Computed values

When L12 ScIr<sub>3</sub> in Pm-3m, no. 221 is calculated with TM, the computed bandgap is 0.0 eV. When CdZn<sub>2</sub>S<sub>2</sub>Se in C222, no. 21 (+0.5% biaxial strain in the (001) plane) is calculated with Stillinger-Weber (force field) (remark: doubtful: it relaxed to a cell whose proportions differ from the given one's by over 8%), the elastic strain energy is 0.419 meV per atom and the avg. in-plane stress (+ = tension) is 0.630 GPa. We ran r²SCAN+D3(BJ) on TaPdTe<sub>3</sub>S in P3m1, no. 156 and found that its volume is 24 Å³ per atom. When Hf4PdAl in I422 is calculated with GGA-PBEsol, the volume is 19 Å³ per atom. When BaAs<sub>2</sub> in P2<sub>1</sub>/m, no. 11 is calculated with PET-OMat-S (machine-learned potential), the bulk modulus B is 36 GPa. We ran HSE on ZnRh<sub>2</sub>In in Fm-3m, no. 225 (on the lattice of LiRh2In) and found that its min. optical phonon freq. at Γ (imag. as negative) is 185.0 cm⁻¹. When Mg<sub>2</sub>PtSi<sub>2</sub> in P4/mbm, no. 127 is calculated with mBEEF, the E<sub>f</sub> is -0.5 eV/atom. We ran AM05 on FeIr7 in Fm-3m (at 5 GPa) (remark: not the ground state; doubtful) and found that its density of states within about 0.2 eV of the Fermi energy is 1.091 states/eV per atom. We ran PET-MAD-S 1.6 (machine-learned potential) on Mg<sub>4</sub>SeTe<sub>3</sub> in P-4m2, no. 115 and found that its volume is 32 Å³ per atom. We ran r²SCAN on ScInN<sub>2</sub> in P4/nmm, no. 129 and found that its volume is 12 Å³ per atom. We ran r²SCAN on Zr<sub>2</sub>NbMoN<sub>4</sub> in Pmm2, no. 25 and found that its electron-phonon resistivity at 300 K is 62 μΩ-cm. We ran r²SCAN on BaSi2 in P4332 and found that its volume is 26 Å³ per atom. In the lab, BaSi2 (P-3m1) shows a volume of 25.20 Å³/atom (diffraction).